First-principles data

Formula & Symmetry & System & Theory & Remark & Net magnetic moment [μB per atom] & expt. \\
\hline
B2 zirconium cobalt & - & - & rev-vdW-DF2+SOC & not the ground state & 0.27 & - \\
MnNi$_7$ & #225 & -2.25% (001) biaxial strain, out-of-plane dimension fixed & TM & - & 0.98 & - \\
Ti$_2$CuPdAl$_2$ & #12 & - & PBEsol+SOC & - & 0.34 & - \\
BaCoSO & #11 & - & HSE & - & 0.00 & - \\
FeB-type manganese monoboride & #62 & - & optB88-vdW & - & 0.92 & saturation moment per atom = 0.9153 μB (polycrystal, 96.2% dense, 5 K, SQUID magnetometry) \\
Sr$_2$RuHgO$_6$ & #12 & - & BLYP+U & - & 0.20 & - \\
Ru$_4$NiPd$_3$Si$_4$ & #121 & - & HSE12 & - & 0.60 & - \\
Mn$_2$CrSn & #216 & - & GGA-PBEsol & doubtful & 0.01 & - \\
Y2RuFeZn & Imm2 & - & HSEsol & - & 0.51 & - \\
La$_2$CoNiO$_6$ & #148 & - & GGA-PBEsol & - & 0.21 & - \\
CuSiSO2 & Pmc21 & at 2 GPa & vdW-DF-C09 & doubtful: the run may have ended in a false, metastable or unconverged electronic or spin state & 0.00 & - \\
Fe2Ni3Pd & P4/mmm & - & MS-PBEl & - & 1.30 & - \\
Y3MoO6 & R-3 & - & r²SCAN & - & 0.30 & - \\
MnBeGeSiAs$_4$ & #82 & - & HISS & - & 0.62 & - \\
L12 MnPt$_3$ & #221 & +2% (111) biaxial strain, out-of-plane dimension fixed & LDA (VWN) & - & 1.06 & unstrained MnPt3 (Cu3Au type, Pm-3m): saturation moment per atom = 1.01 μB (0 K, ordered state) \\
iron(III) niobate & #30 & at the lattice parameters of ScNbO$_4$ & GGA-PBEsol & - & 0.83 & - \\
MnSnF$_6$ & #225 & - & r2SCAN+SOC & not the ground state & 0.62 & - \\
MnIr$_4$ & #87 & - & r²SCAN & not the ground state & 0.68 & - \\
Cs$_2$MoF$_5$ & #123 & +1.5% (001) biaxial strain, out-of-plane dimension fixed & LDA & not the ground state & 0.38 & - \\
D019 Mn$_3$Ge & - & - & LDA & - & 1.41 & Mn3Ge (D0_22, I4/mmm): saturation moment per atom = 0.23 μB (298 K, composition Mn3.4Ge) \\
Mn$_2$Ge & #194 & +1% (0001) biaxial strain, out-of-plane dimension fixed & OFR2 & - & 1.50 & - \\
AgMn2GaTe4 & I-42m & - & r²SCAN & - & 0.00 & - \\
Sr$_2$MnO$_2$F$_2$ & #139 & at the lattice parameters of Sr$_2$CuO$_2$F$_2$ & MS-B86bl & - & 0.43 & - \\
NiO & R-3m & -2% uniaxial strain along [1-100] & GGA-PBEsol & - & 0.00 & - \\